crystal	symmetry	system	experiment	functional	remark	result
tetragonal zirconium ruthenium silicide ZrRu$_2$Si$_2$	I4/mmm, #139	-	-	vdW-DF-cx	doubtful: it includes the strain energy of another functional's geometry	ΔE$_f$ -0.8 eV atom⁻¹
orthorhombic barium silver gold oxide Ba$_4$AgAuO$_6$	Cmcm, #63	-	-	DFT-PBEsol	-	ΔE$_f$ -2.0 eV atom⁻¹
orthorhombic copper nickel iridium sulfide CuNiIrS$_4$	Imma, #74	substitutional rhodium on the iridium site (Rh$_{Ir}$), 1 in 4	-	vdW-DF-C09	-	near-Fermi-level density of states (DOS, window half-width ≈ 0.4 eV) 0.510 states/eV per atom
Sr2SnO2S2	C2/m	-	-	DFT-HSE06	-	computed max. energy gap near E$_F$ 3.494 eV; computed HOMO-LUMO gap 3.494 eV
Ir4CoAl5	P4/mmm	-	-	DFT (LDA)	-	computed E$_{gap}$ 0.0 eV
double perovskite caesium sodium bismuth chloride	-	-	a = 10.843 Å (298 K, diffraction)	DFT-HSE06	-	a 10.97 Å
orthorhombic strontium calcium gold silicide SrCaAuSi$_3$	Fmmm, #69	substitutional silver on the gold site (Ag$_{Au}$), 1 in 4	-	HISS	-	near-Fermi-level density of states (DOS, window half-width ≈ 0.4 eV) 0.126 states/eV per atom
tetragonal potassium sodium nickel oxide KNa$_2$NiO$_2$	I4/mmm, #139	-	-	DFT-r2SCAN	doubtful: the run may have ended in a false, metastable or unconverged electronic or spin state	near-Fermi-level density of states (DOS, window half-width ≈ 0.4 eV) 0.452 states/eV per atom; electron spin polarization in an energy window around E$_F$ -100 %; largest atomic spin magnetic moment 0.770 μB